First-principles data

crystal	space group	case	functional	volume per atom [Å³ per atom]	expt.
TiCoSi	P-62m	+1.5% uniaxial strain along [0001]	DFT (PBEsol)	13	-
ordered ZnSe0.75Te0.25	P3m1	-	PBEsol+D3(BJ)	23	-
Cd2Bi	P6/mmm	-	DFT (PBE)	27	-
ordered Cs3OBr0.5I0.5	P4/mmm	-	PBE+D3(BJ)	40	-
LaScAl2O6	P-3m1	-	DFT (r2SCAN)	12	-
Mn3BN3	P4/mmm	-	rVV10	9	-
BaCdBiF	P4/nmm	-1% uniaxial strain along [001]	DFT (r2SCAN)	27	-
Si3Ge2Sn	P3m1	-2% uniaxial strain along [1-100]	PET-MAD-S 1.6 (machine-learned potential)	23	-
eta-AuSn4	Ccce	-	DFT (PBE)	26	AuSn4 (Aea2): volume = 24.84 Å³/atom (diffraction)
Cd6S3SeTe2	P3m1	+4.5% biaxial strain in the (0001) plane	PET-MAD-S 1.6 (machine-learned potential)	30	-
ordered Ge0.2Si0.8C	I-4m2	-	PET-OMat-S (machine-learned potential)	11	-
L12 TiAl3	Pm-3m	-	TPSS	15	-